First-principles data

Formula	Space group	Method	Theoretical smallest valence-to-conduction band gap at the same k-point [eV]	experiment
MgZnO2	Cm	GW (G0W0 from PBE)	3.730	MgZnO2 (alloy, P63mc): band gap 4.5 eV (film)